Simulation summary

hexagonal InAl₃C₃ in P-6m2, -0.75% uniaxial strain parallel to [1-100] | PBEsol | unit cell dimension a 3.388 Å | length of lattice vector c 9.439 Å | density 4.077 g/cm³ | mean nearest-neighbor separation 2.016 Å | shortest Al–X distance (X in the first shell) 1.961 Å | first-shell Al bond distance (max.) 2.130 Å
orthorhombic TiHfO₄ in Cmmm, under biaxial strain of +1.6% in the (001) plane | PBEsol | unit cell dimension a 6.728 Å | length of lattice vector b 6.783 Å | length of lattice vector c 3.062 Å | density 6.901 g/cm³ | mean nearest-neighbor separation 1.999 Å | shortest O–X distance (X in the first shell) 1.986 Å; vs measured: unstrained TiHfO4 (Pbcn): density 7.21 g/cm³
monoclinic Nb₄W₃Mo in Pm, under biaxial strain of -1.5% in the (001) plane | r2SCAN | unit cell dimension a 2.756 Å | length of lattice vector b 8.955 Å | length of lattice vector c 5.442 Å | density 12.76 g/cm³ | mean nearest-neighbor separation 2.746 Å | shortest W–X distance (X in the first shell) 2.734 Å
rhombohedral Sc₄Al₃N₇ in R-3m, under biaxial strain of -2% in the (0001) plane | r2SCAN | unit cell dimension a 2.997 Å | length of lattice vector c 52.66 Å | density 4.365 g/cm³ | mean nearest-neighbor separation 2.118 Å | shortest Al–X distance (X in the first shell) 2.063 Å | first-shell Al bond distance (max.) 2.083 Å
Hf2Ti2Si3Ge in Pm | PBE | unit cell dimension a 5.168 Å | length of lattice vector b 3.744 Å | length of lattice vector c 6.791 Å | density 7.705 g/cm³ | mean nearest-neighbor separation 2.566 Å | lattice angle β of the conventional cell 90.89 °
fcc palladium | PBE | unit cell dimension a 3.941 Å | density 11.55 g/cm³ | mean nearest-neighbor separation 2.786 Å | shortest Pd–X distance (X in the first shell) 2.786 Å | first-shell Pd bond distance (max.) 2.786 Å; vs measured: a = 3.89 Å (cubic), density 12.02 g/cm³ (cubic, 293 K)
Ba2RuNbO6 in P4/mmm, +2.4% biaxial strain in the (110) plane | PBE | unit cell dimension a 4.116 Å | length of lattice vector c 8.290 Å | density 6.681 g/cm³ | mean nearest-neighbor separation 2.192 Å | shortest O–X distance (X in the first shell) 2.000 Å | first-shell O bond distance (max.) 2.145 Å
tetragonal Ti₂Ta₂Co₅Ni in P4mm | PBEsol | unit cell dimension a 3.009 Å | length of lattice vector c 13.99 Å | density 10.63 g/cm³ | mean nearest-neighbor separation 2.523 Å | shortest Ni–X distance (X in the first shell) 2.461 Å | first-shell Ni bond distance (max.) 2.541 Å
NbW2Mo in Pmmm | PBE | unit cell dimension a 3.202 Å | length of lattice vector b 4.516 Å | length of lattice vector c 4.551 Å | density 14.04 g/cm³ | mean nearest-neighbor separation 2.768 Å | shortest Nb–X distance (X in the first shell) 2.768 Å
trigonal TiSiC₂ in P3m1, under biaxial strain of -2% in the (0001) plane | PBE | unit cell dimension a 3.184 Å | length of lattice vector c 5.266 Å | density 3.591 g/cm³ | mean nearest-neighbor separation 1.918 Å | shortest C–X distance (X in the first shell) 1.892 Å | first-shell C bond distance (max.) 2.121 Å
rhombohedral In₂TeS in R-3m, 1 GPa | PBE | unit cell dimension a 4.222 Å | length of lattice vector c 20.50 Å | density 6.126 g/cm³ | mean nearest-neighbor separation 2.929 Å | shortest Te–X distance (X in the first shell) 3.083 Å | first-shell Te bond distance (max.) 3.083 Å
monoclinic In₃PAsBi in Pm, under biaxial strain of -1.6% in the (001) plane | PBE | unit cell dimension a 7.652 Å | length of lattice vector b 4.383 Å | length of lattice vector c 11.11 Å | density 5.879 g/cm³ | mean nearest-neighbor separation 2.664 Å | shortest Bi–X distance (X in the first shell) 2.844 Å
tetragonal LaV₄Al₈ in I4/mmm | PBE | unit cell dimension a 9.242 Å | length of lattice vector c 5.195 Å
orthorhombic In₂AlAs₂Sb in Imm2 | PBEsol | unit cell dimension a 4.303 Å | length of lattice vector b 4.335 Å | length of lattice vector c 18.29 Å | density 5.141 g/cm³ | mean nearest-neighbor separation 2.600 Å
tetragonal Fe₄RhCo₃ in P4/mmm, under biaxial strain of -1.2% in the (001) plane | PBEsol | unit cell dimension a 3.966 Å | length of lattice vector c 5.822 Å | density 9.124 g/cm³ | mean nearest-neighbor separation 2.442 Å | shortest Co–X distance (X in the first shell) 2.423 Å | first-shell Co bond distance (max.) 2.497 Å
1T-SnSe2 in P-3m1, +2% biaxial strain in the (0001) plane | PBE+D3(BJ) | unit cell dimension a 3.911 Å | length of lattice vector c 5.849 Å | density 5.928 g/cm³ | mean nearest-neighbor separation 2.748 Å | shortest Se–X distance (X in the first shell) 2.748 Å | first-shell Se bond distance (max.) 2.748 Å; vs measured: unstrained SnSe2 (CdI2 type (C6), P-3m1): a = 3.811 Å; unstrained SnSe2 (trigonal, P-3m1): density 6.01 g/cm³
monoclinic CdZn₅O₆ in Cm, under biaxial strain of +2.4% in the (100) plane | LDA | unit cell dimension a 16.62 Å | length of lattice vector b 3.302 Å | length of lattice vector c 5.761 Å | density 5.993 g/cm³ | mean nearest-neighbor separation 1.971 Å | shortest O–X distance (X in the first shell) 1.925 Å
tetragonal Cu₂Mn₂AsSb in P4mm, -1.2% uniaxial strain parallel to [001] | PBEsol (remark: not the ground state) | unit cell dimension a 3.820 Å | length of lattice vector c 6.246 Å | density 7.900 g/cm³ | mean nearest-neighbor separation 2.541 Å | shortest Mn–X distance (X in the first shell) 2.459 Å | first-shell Mn bond distance (max.) 2.829 Å
rhombohedral W₃Mo in R-3m | r2SCAN | unit cell dimension a 8.961 Å | length of lattice vector c 2.745 Å | density 16.90 g/cm³ | mean nearest-neighbor separation 2.744 Å | shortest W–X distance (X in the first shell) 2.744 Å | first-shell W bond distance (max.) 2.745 Å
trigonal Bi₂SbTe₃ in P3m1 | PBE+D3(BJ) | unit cell dimension a 4.379 Å | length of lattice vector c 23.66 Å | density 7.796 g/cm³ | mean nearest-neighbor separation 3.075 Å | shortest Bi–X distance (X in the first shell) 3.057 Å | first-shell Bi bond distance (max.) 3.469 Å
tetragonal Rb₂CsScF₆ in I4/m | r2SCAN | unit cell dimension a 6.497 Å | length of lattice vector c 9.703 Å | density 3.753 g/cm³ | mean nearest-neighbor separation 2.273 Å | shortest Rb–X distance (X in the first shell) 2.860 Å | first-shell Rb bond distance (max.) 2.860 Å
monoclinic Ca₄EuNi₅ in P2₁/m | PBE+U | unit cell dimension a 5.593 Å | length of lattice vector b 4.084 Å | length of lattice vector c 19.60 Å | lattice angle β of the conventional cell 95.10 °
tetragonal MnCoNi₆ in P4/mmm | PBEsol | unit cell dimension a 3.486 Å | length of lattice vector c 7.007 Å | density 9.091 g/cm³ | mean nearest-neighbor separation 2.449 Å
orthorhombic PtNiGe₂ in Pmc2₁, -1% uniaxial strain parallel to [001] | PBEsol | unit cell dimension a 3.578 Å | length of lattice vector b 5.990 Å | length of lattice vector c 5.453 Å | density 11.34 g/cm³ | mean nearest-neighbor separation 2.392 Å | shortest Ge–X distance (X in the first shell) 2.373 Å
Hg2TeS in P4/mmm, at 1 GPa | PBEsol | unit cell dimension a 4.070 Å | length of lattice vector c 5.720 Å | density 9.828 g/cm³ | mean nearest-neighbor separation 2.860 Å
tetragonal Sr₂TiSnO₆ in P4/mmm | PBEsol | unit cell dimension a 3.989 Å | length of lattice vector c 7.943 Å | density 5.752 g/cm³ | mean nearest-neighbor separation 2.123 Å
Hf2VSiO8 in P-4m2, at 1.5 GPa | PBE | unit cell dimension a 3.420 Å | length of lattice vector c 10.62 Å | density 7.540 g/cm³ | mean distance d_avg of the 4 nearest atoms from the V site 1.923 Å
epsilon-Ag3Sn in Pmmn, +1.6% uniaxial strain along [001] | PBE | unit cell dimension a 4.874 Å | length of lattice vector b 6.027 Å | length of lattice vector c 5.303 Å | density 9.431 g/cm³ | mean nearest-neighbor separation 2.989 Å | shortest Sn–X distance (X in the first shell) 3.006 Å; vs measured: Ag3Sn (Pmmn): a = 4.78, b = 5.968, c = 5.184 Å (diffraction, on the paper's own axes); unstrained Ag3Sn (Cu3Ti type (oP8), Pmmn): density 9.93 g/cm³
monoclinic PtPd₂NiGe₄ in Pm | PBE | unit cell dimension a 5.685 Å | length of lattice vector b 3.635 Å | length of lattice vector c 6.192 Å | density 9.825 g/cm³ | mean nearest-neighbor separation 2.470 Å | lattice angle β of the conventional cell 90.04 °
RbNiF3 in Pm-3m | LDA | unit cell dimension a 3.955 Å | density 5.399 g/cm³ | mean nearest-neighbor separation 2.141 Å; vs measured: a = 4.07 Å (3C perovskite, X-ray diffraction); RbNiF3 (6H, P63/mmc): density 4.74 g/cm³ (powder, X-ray density, X-ray diffraction)
tetragonal Hf₂ZrTiO₈ in P-4m2 | PBE | unit cell dimension a 3.562 Å | length of lattice vector c 10.47 Å | density 7.802 g/cm³ | mean nearest-neighbor separation 2.035 Å
cubic KBiHf₂O₆ in Fm-3m | r2SCAN | unit cell dimension a 8.212 Å | density 8.407 g/cm³ | mean nearest-neighbor separation 2.223 Å